Computed values

At the DFT-PBEsol level, Zr3Ti2Ir3 (space group P6_3/mcm) shows a DOS near EF (about ±0.4 eV) of 0.970 states/eV per atom, a Hill shear modulus of 54.24 GPa, an E_VRH of 148.0 GPa, an elastic stiffness constant C11 of 261.1 GPa, an elastic stiffness constant C12 of 172.5 GPa and an elastic stiffness constant C13 of 120.2 GPa.

According to EAM (force field), Co3Al4 (space group R-3m) has a Hill shear modulus of 69.69 GPa, an E_VRH of 179.4 GPa, an elastic stiffness constant C11 of 251.4 GPa, an elastic stiffness constant C12 of 106.0 GPa, an elastic stiffness constant C13 of 86.50 GPa and an elastic stiffness constant C33 of 210.1 GPa.

At the AM05 level, MgAuZn2 (space group I-4m2) shows a DOS near EF (about ±0.2 eV) of 0.233 states/eV per atom and an average electron speed at the Fermi level of 11.52 10⁵ m/s.

At the DFT-HSE06 level, the (100) face of ordered SnAs0.8P0.2 (space group I4/mmm) (film thickness 4.0 Å) shows a calculated band gap of 0.00 eV.

According to mTASK, BaZn2Al (space group R3m) has a DOS near EF (about ±0.4 eV) of 0.518 states/eV per atom.

According to DFT-HSE06, BaAg2In2 (space group Cmme) has a DOS near EF (about ±0.4 eV) of 0.528 states/eV per atom.

In experiments on bulk AgF2 (alpha-AgF2, Pbca), the band gap is 2.2 eV (ceramic, spectroscopic ellipsometry). According to HISS+SOC, the (010) face of AgF2 (space group Pbcn) (film thickness 5.3 Å) has a calculated smallest direct gap of 0.570 eV.

At the DFT-HSE06 level, a neutral V vacancy in Nb4VC2N3 (space group Amm2) (50-atom cell, from the pure elements) (remark: doubtful: it includes the strain energy of another functional's geometry) shows a formation enthalpy of 4.80 eV.

According to r²SCAN+rVV10, the (10-10) surface of Ni2AuCuSn4 (space group P-3m1) (3.5 Å film) (remark: doubtful: it includes the strain energy of another functional's geometry) has a γ_surf of 1.10 J m-2.

At the SevenNet-l3i5 (machine-learned potential) level, a neutral Pd vacancy (site 3 of 5) in PtPd12Bi3 (space group P4/mmm) (32 atoms per supercell, pure elements as reference) shows a formation enthalpy of 0.64 eV.

At the DFT-r2SCAN level, a (100) film of Co3PtPd2 (about 11 Å thick (on the ordered crystal's own axes), with Cu for the outermost Pd) shows a DOS near EF (about ±0.2 eV) of 0.720 states/eV per atom, a spin polarisation in the vicinity of the Fermi level of -63.44 % and a maximum local spin moment of 2.145 μB.

At the r²SCAN+SOC level, the (11-20) face of Mo2C (space group R-3m) (film thickness 10.4 Å) shows a DOS near EF (about ±0.2 eV) of 0.793 states/eV per atom.